Formula; Space group; Case; measured; Functional; Result
Sc2FeZn4Ge2; I4/mmm; no spin; -; r2SCAN; "lattice constant a 3.902 Å; lattice constant c 19.65 Å; density 6.133 g/cm³; mean distance to the nearest neighbour 2.573 Å"
NbVO5; P4/nmm; uniaxial [001] strain of +1%; -; r2SCAN; "lattice constant a 6.760 Å; lattice constant c 4.129 Å; density 3.940 g/cm³; mean distance to the nearest neighbour 1.726 Å; shortest distance from V to its first shell of neighbours 1.709 Å; longest distance from V to its first shell of neighbours 1.709 Å"
K2TlPO4; Imm2; -; -; HSE06; "lattice constant a 5.716 Å; lattice constant b 8.182 Å; lattice constant c 6.063 Å; density 4.422 g/cm³; mean distance to the nearest neighbour 1.929 Å; shortest distance from O to its first shell of neighbours 1.535 Å"
NiTi; P31m; uniaxial [0001] strain of +1%; unstrained NiTi (phase not stated): density = 6.45 g/cm³ (near-equiatomic alloy); PBEsol; "lattice constant a 7.135 Å; lattice constant c 5.338 Å; density 6.767 g/cm³; mean distance to the nearest neighbour 2.454 Å; shortest distance from Ni to its first shell of neighbours 2.404 Å; longest distance from Ni to its first shell of neighbours 2.934 Å"
CaTiGe2O7; C2; -; -; HSE06; "lattice constant a 6.865 Å; lattice constant b 8.464 Å; lattice constant c 4.777 Å; density 4.204 g/cm³; mean distance to the nearest neighbour 1.802 Å; β of the conventional cell 100.7 °"
AlGa3AsSb3; P3m1; -2% biaxial strain in the (0001) plane; -; r2SCAN; "lattice constant a 4.170 Å; lattice constant c 14.15 Å; density 5.270 g/cm³; mean distance to the nearest neighbour 2.557 Å; shortest distance from Sb to its first shell of neighbours 2.594 Å; longest distance from Sb to its first shell of neighbours 2.671 Å"
Hg3AsI3; Pm; -; -; r2SCAN; "lattice constant a 7.511 Å; lattice constant b 4.691 Å; lattice constant c 7.514 Å; density 6.670 g/cm³; mean distance to the nearest neighbour 2.696 Å; β of the conventional cell 96.17 °"
Ti4Mo3; C2/m; +1.5% equibiaxial strain in (100); -; r2SCAN; "lattice constant a 9.463 Å; lattice constant b 4.537 Å; lattice constant c 5.364 Å; density 6.961 g/cm³; mean distance to the nearest neighbour 2.653 Å; shortest distance from Mo to its first shell of neighbours 2.595 Å"
Cd2TeSO8; P-4m2; -; -; PBEsol; "lattice constant a 6.128 Å; lattice constant c 8.678 Å; density 2.611 g/cm³; mean distance to the nearest neighbour 1.722 Å; shortest distance from Cd to its first shell of neighbours 2.111 Å; longest distance from Cd to its first shell of neighbours 2.133 Å"
ordered Ta3W0.5Mo0.5; I4/mmm; -; -; r2SCAN; "lattice constant a 4.605 Å; lattice constant c 13.15 Å; density 16.26 g/cm³; mean distance to the nearest neighbour 2.808 Å; shortest distance from Mo to its first shell of neighbours 2.792 Å; longest distance from Mo to its first shell of neighbours 2.792 Å"
LaAgTiO4; P4/nmm; external pressure of 6 GPa; LaAgTiO4 (P4/nmm) at ambient pressure: a = 3.747, c = 13.275 Å (diffraction); HSE06; "lattice constant a 3.677 Å; lattice constant c 13.23 Å; density 6.657 g/cm³; mean distance to the nearest neighbour 2.048 Å; shortest distance from La to its first shell of neighbours 2.361 Å; longest distance from La to its first shell of neighbours 2.647 Å"
Pd8Sn2Bi; C2/m; -; -; r2SCAN; "lattice constant a 14.80 Å; lattice constant b 4.087 Å; lattice constant c 6.487 Å; density 11.53 g/cm³; mean distance to the nearest neighbour 2.687 Å; β of the conventional cell 107.8 °"